First-principles data

crystal & space group & system & method & remark & result & measured \\
\hline
4H-GaN & P63mc & - & Boltzmann equation in r²SCAN & - & Wigner coherence term as a fraction of the total lattice thermal conductivity at 300 K (r2SCAN, Boltzmann transport) 0.09 %; ratio of κ_L in the most conductive direction to that in the least conductive at 300 K (Boltzmann transport, r²SCAN) 1.16; lowest directional κ_L at 300 K (r2SCAN, phonon BTE) 158.23 W/(m K); average frequency-normalised phonon linewidth at 300 K (Boltzmann transport, r2SCAN) 0.16 %; mean phonon thermal conductivity at 300 K calculated with the r2SCAN functional 175.1 W/(m K) & GaN (phase not stated): thermal conductivity = 2.3 W/(cm K) (single crystal, 298 K, freestanding, 200 um thick, steady-state four-probe) \\
WAl2C2O & R3m & - & r²SCAN & - & computed band gap E_g 0.00 eV & - \\
MoS2 & P63/mmc & - & r²SCAN+rVV10, quasi-harmonic to first order & relaxed again to a volume 9% larger than its try's & c-axis CTE at 300 K (r2SCAN) 9.8 ×10⁻⁶ K⁻¹ & linear thermal expansion coefficient = 8.65 10⁻⁶/K (hexagonal, along c, 300 to 1000 K) \\
Po2Te & P-3m1 & - & r²SCAN, from the Fermi surface & - & mean plasma frequency 6.74 eV & - \\
Zr3TiTa16N24 & P312 & (10-14) surface & r²SCAN & - & γ_surf 2.26 J m⁻² & - \\
CoRh2 & Cm & - & r²SCAN & - & modulus of elasticity in shear 111 GPa; modulus of elasticity in tension 289 GPa & - \\
Ba2CuWO6 & C2/m & - & r²SCAN+U & - & formation enthalpy -2.47 eV atom⁻¹ & - \\
potassium pentaselenide & C2/m & gap: HSE06, wavelength: 589, thickness: 100 & r²SCAN with independent particles and HSE06's gap, where absorption reaches 1 per μm & 0.32 eV above the gap & threshold energy hν for an absorption coefficient of 1 per micron 1.38 eV & - \\
PbCuOSe & P4/nmm & - & r²SCAN & - & density 7.66 g cm⁻³; energy relative to the most stable decomposition products 26 meV per atom; energy of cohesion 3.72 eV atom⁻¹; electronic DOS g(E_F) 0.47 per eV per atom & - \\
cubic perovskite CaNiH3 & - & - & r²SCAN & - & magnetic moment per atom 0.00 μB/atom & - \\
TiTa2O6 & P4_2/mnm & - & r²SCAN+U & - & B_0 199 GPa & - \\
Cu3Ti-type Cu3Sn & - & - & r²SCAN+rVV10 & - & cell volume per atom 13.8 Å³/atom & volume = 14.05 Å³/atom (diffraction) \\
Y4ZrRuRhN(11-1) surface & C2 & - & r²SCAN & - & γ_surf 1.40 J m⁻² & - \\
Ti3SiN2 & P63/mmc & - & r²SCAN & - & formation enthalpy -1.52 eV atom⁻¹ & - \\
BiZrNbO6 & Pna2_1 & - & HSEsol & - & static k value 69.2 & - \\
Ba5SrFe4Ga2Si3O21 & P2 & - & r²SCAN+U & - & formation enthalpy -2.71 eV atom⁻¹ & - \\
Pd4Cu5 & I4/mmm & - & r²SCAN & - & formation enthalpy -0.08 eV atom⁻¹ & - \\
Ti6PbTe & Pm-3 & (211) surface & r²SCAN+rVV10 & - & γ_surf 1.61 J m⁻² & - \\
HfTiAlN & P6_3mc & - & GGA-PBEsol & - & density 7.82 g cm⁻³; energy relative to the most stable decomposition products 31 meV per atom; electronic DOS g(E_F) 0.42 per eV per atom & - \\
MgCr2O4 & Cmcm & - & r²SCAN+U & - & cell volume per atom 9.4 Å³/atom & MgCr2O4 (Fd-3m): volume = 10.33 Å³/atom (diffraction) \\
MgBeTi2V2O8 & Cmc2_1 & - & r²SCAN+U & - & largest atomic magnetic moment 1.81 μB; saturation magnetic polarisation J_s 0.00 T; energy change from FM to the most stable non-FM ordering -8 meV per magnetic atom & - \\
CdSbAs & I2_12_12_1 & temperature: 600, bands: hse06, carriers: electrons, doping: 19 & strained cells' levels (r²SCAN, without spin-orbit coupling) & - & conduction-band deformation potential 3.8 eV & - \\
SrGe3Si4 & P-3m1 & - & r²SCAN & - & energy relative to the most stable decomposition products 52 meV per atom; electronic DOS g(E_F) 0.01 per eV per atom & - \\
CaRhH3 & Pm-3m & - & GGA-PBEsol & - & magnetic moment per atom 0.00 μB/atom & - \\
Mg4NiPt & I422 & - & r²SCAN & - & modulus of elasticity in shear 35 GPa; modulus of elasticity in tension 90 GPa & - \\
Zr9S2(10-1) surface & P2_1/c & - & r²SCAN & - & work function φ 3.36 eV & - \\
aluminum tantalate & I4_1md & temperature: 300, mass of: Al, mass: 10.8 & Boltzmann equation in r²SCAN, with Al's mass set to 10.8 & - & Tr(κ_ph)/3 at T = 300 K from the phonon Boltzmann equation at the r2SCAN level, with one atomic species assigned a different mass 12.62 W/(m K); largest principal value of the r2SCAN BTE lattice thermal conductivity tensor at 300 K with the mass of one element artificially altered 12.97 W/(m K); minimum over directions of the lattice thermal conductivity κ_l at 300 K from r2SCAN Boltzmann transport with mass substitution on one element 11.93 W/(m K); ratio of κ_ph along the most conductive direction to that along the least conductive at 300 K with one element assigned a different mass (Boltzmann transport, r²SCAN meta-GGA) 1.09; orientationally averaged lattice thermal conductivity κ_l at 300 K with monoisotopic elements and mass substitution on one species (Peierls–Boltzmann equation, r2SCAN) 12.63 W/(m K); average phonon linewidth-to-frequency ratio at 300 K from the r2SCAN Boltzmann transport equation with the mass of one element modified 1.90 % & - \\
Zr3NbO3NS4 & P2_1 & - & r²SCAN & - & density 5.03 g cm⁻³; energy of cohesion 6.39 eV atom⁻¹ & - \\
MnSi3C2N2 & P-4m2 & - & HSE & - & computed direct band gap 2.83 eV & - \\
Ge2As2S7 & Fdd2 & - & r²SCAN & - & ε_∞ 3.61; lowest optical phonon frequency at Γ 19 cm^-1; highest optical phonon frequency for q → 0 including the nonanalytic term 444 cm^-1 & - \\
lanthanum scandate & R3c & - & PBE0 & - & magnetic moment per atom 0.00 μB/atom & - \\
Al3VO7 & R3m & temperature: 300 & Boltzmann equation in r²SCAN & - & mean κ_lat at T = 300 K obtained by solving the phonon Boltzmann equation with r2SCAN force constants 8.51 W/(m K); lattice thermal conductivity along the least conductive direction at 300 K (r2SCAN) 7.30 W/(m K); ratio of κ_L in the most conductive direction to that in the least conductive at 300 K (Boltzmann transport, r²SCAN) 1.25; average frequency-normalised phonon linewidth at 300 K (Boltzmann transport, r2SCAN) 2.17 %; Wigner coherence term as a fraction of the total lattice thermal conductivity at 300 K (r2SCAN, Boltzmann transport) 6.44 % & - \\